In the lab, unstrained Li2O (antifluorite, Fm-3m) shows a highest zone-centre phonon of 520 cm⁻¹ (powder, Raman spectroscopy). DFT-r2SCAN predicts that Li2O (P42/mnm) (ε_biax = -3.6% in the (110) plane, all other strains zero) (remark: without LO-TO splitting) has a top zone-centre optical mode of 782 cm⁻¹.